Simulation summary

## NbTiC2 (space group Pmmn)
r2SCAN+SOC results
atomic volume: 10.7 Å³ per atom

## Ti4PdPt3Ge4 (space group P-43m)
HSE06 results
E_f: -0.97 eV per atom

## Ga3AlPAs3 (space group Amm2), (001) biaxial strain, ε = +0.75%
GFN1-xTB (tight binding) results
lowest optical phonon frequency at Γ (imaginary shown as negative): 48.96 1/cm

## InGa2Sb3 (space group I-4m2)
PBEsol results
remark: without LO-TO splitting
ω_max(Γ): 209 1/cm

## AlB2As3 (space group I-4m2), at p = 5 GPa
r²SCAN results
volume strain εV: -4.061 %

## BaLaIr (space group P3m1)
SOGGA results
DOS within ~0.2 eV of EF: 0.458 states/eV per atom
avg. Fermi velocity vF: 3.850 10⁵ m/s
direction-averaged Drude plasma frequency: 2.587 eV
ħω_p,ab: 2.802 eV
intraband plasma frequency ωp (E ∥ c): 2.092 eV
ρ0λ averaged over transport directions: 36.59 10⁻¹⁶ Ω m²

## Nb3TiMo4 (space group P4/mmm)
MACE-MPA-0 (machine-learned potential) results
Hill-averaged shear modulus GH: 52.38 GPa
Hill Young's modulus EH: 145.6 GPa
C11: 399.4 GPa
C12: 131.2 GPa
C13: 132.4 GPa
C33: 399.5 GPa

## CaAl2O4 (space group P6322)
r²SCAN results
remark: doubtful
hole effective mass (harmonic mean over directions): 2.081 m_e

## CrFeB8 (space group P2/m)
PET-OMAD-S (machine-learned potential) results
atomic volume: 7.1 Å³ per atom

## In2B3N5 (space group I-4m2)
HSE06 results
atomic volume: 9.0 Å³ per atom

## K2CaCdBiSb (space group I212121)
HISS results
atomic volume: 35.9 Å³ per atom

## In5AlAs3Bi3 (space group P3m1)
PBEsol results
atomic volume: 31.9 Å³ per atom

## BaIrNiZn (space group R3m)
r²SCAN results
DOS within ~0.2 eV of EF: 0.527 states/eV per atom
avg. Fermi velocity vF: 3.923 10⁵ m/s
direction-averaged Drude plasma frequency: 3.325 eV
ħω_p,ab: 3.792 eV
intraband plasma frequency ωp (E ∥ c): 2.096 eV
ρ0λ averaged over transport directions: 18.49 10⁻¹⁶ Ω m²

## CsRbMgSe2 (space group I-4m2)
LDA results
calculated energy band gap: 0.99 eV

## HfZr4MoN6 (space group P3m1)
PET-MAD-S 1.6 (machine-learned potential) results
E_f: -1.66 eV per atom

## In4GaPAs4 (space group Imm2), -2.4% [010] uniaxial strain, lateral dimensions fixed
r²SCAN results
energy relative to the unstrained structure: 5.601 meV/atom
tension-positive uniaxial stress: -2.854 GPa

## SrAgAs (space group P63/mmc)
LDA results
atomic volume: 23.3 Å³ per atom
experiment: volume = 24.55 Å³/atom (diffraction)

## NiGe (space group I41/amd)
PBEsol results
calculated density: 8.669 g/cm³
mean nearest-neighbour distance: 2.518 Å
unit cell dimension a: 3.561 Å
cell parameter along the c axis: 7.933 Å
average Ge-site bond length (12 nearest neighbors): 2.616 Å

## RbHgBiBr5Cl (space group P1)
r²SCAN results
atomic volume: 38.2 Å³ per atom

## Zn3CoN (space group P4/mmm)
HSE06 results
DOS within ~0.4 eV of EF: 0.233 states/eV per atom
spin polarization ratio near the Fermi energy: -6.78 %
maximum local spin moment: 1.222 μB

## Heusler ZrPd2Al, (001) biaxial strain, ε = +3%
SCAN results
atomic volume: 16.6 Å³ per atom

## LaTeBr (space group P4/nmm)
PBEsol+D3(BJ) results
calculated lowest direct band-gap energy E_dir: 0.419 eV

## AlInSi2S6 (space group Cm), -1.2% strain applied along the [100] axis
MACE-MPA-0+D3(BJ) (machine-learned potential) results
energy relative to the unstrained structure: 0.466 meV/atom
tension-positive uniaxial stress: -0.620 GPa

## Bi2Br4ICl (space group Cm)
MACE-MPA-0+D3(BJ) (machine-learned potential) results
remark: without LO-TO splitting
ω_max(Γ): 208 1/cm